PBEsol+DMFT predicts that Sn6CoLa in P4/mmm (at a pressure of 1 GPa) has a largest screened d-shell local moment in the paramagnetic phase of 0.290 μ_B, a max. d-shell μ_inst of 1.366 μ_B and a mass enhancement m*/m of 1.155.
DFT-PBEsol predicts that Ti3Pd2PtIn3 in P-62m (+3.6% uniaxial strain along [0001]) (remark: doubtful) has a total energy per atom referenced to zero strain of 3.021 meV atom⁻¹.
DFT-PBEsol gives Al2NiCoIr2Hf2 in P-4m2 an enthalpy of formation of -0.81 eV atom⁻¹.
SCAN predicts that ZrAuIn in P-43m (remark: doubtful: it includes the strain energy of another functional's geometry) has an energy relative to the ordered F-43m structure of 319.7 meV atom⁻¹.
DFT-r2SCAN gives Al7P6Sb in Cm an average volume per atom of 21.6 Å3/atom.
DFT-PBEsol gives CrV2Si6 in C222 an average volume per atom of 12.2 Å3/atom.
DFT-PBEsol predicts that Bi2O2Se in I4/mmm (-0.75% uniaxial deformation along [100]) has an average volume per atom of 18.2 Å3/atom. In the lab, unstrained Bi2O2Se (I4/mmm) shows a volume of 18.49 Å³/atom (diffraction).
DFT-r2SCAN gives NTe in Cmcm (starting from the P21/c structure) a density of states within about 0.4 eV of the Fermi energy of 0.206 states/eV per atom.